* 413 MAX phase AlTi4N3: DFT (PBE) bulk modulus B 198 GPa; vs experiment: bulk modulus = 216 GPa (powder, synchrotron X-ray diffraction in a diamond anvil cell to 55 GPa)
* FeSi-type OsSi: r2SCAN+D3 unit-cell parameter a 4.735 Å; vs experiment: a = 4.729 Å (cubic)